compound; space group; measured; theory; volume [Å³ per atom]
Ti2Rh5Al; Pbam; -; r2SCAN; 13.9
ZnBe3Te4; I-42m; -; r2SCAN; 24.0
Au4Tl3Sn4; Immm; -; r2SCAN; 25.1
Y3C; Immm; -; vdW-DF3-opt2; 24.8
Cu8Mg4Ge4SbTe15; Cm; -; HSEsol; 27.6
Hf2Pd3Zn; P4mm; -; r2SCAN; 16.8
Tb2Pt6Al; C2/m; -; r2SCAN+rVV10; 17.8
BaIn2O4; Pnma; BaIn2O4 (P21/c): volume 14.68 Å³/atom (diffraction); r2SCAN; 14.2
MnCoGa; P3m1; -; r2SCAN; 12.3
beta-NbH; -; -; r2SCAN; 10.4
SrPd4Te2; P42/mnm; -; r2SCAN; 20.5
BiCu16Al15Se16S16; C2; -; r2SCANh; 20.3
Sr10Fe10O27; Pmm2; -; r2SCAN; 12.2
Sc5Ge2Se2; Cmce; -; r2SCAN+rVV10; 19.6
Ca2YNbO6; P21/c; -; r2SCAN; 13.1
Y2MgRh2; Immm; -; r2SCAN; 20.8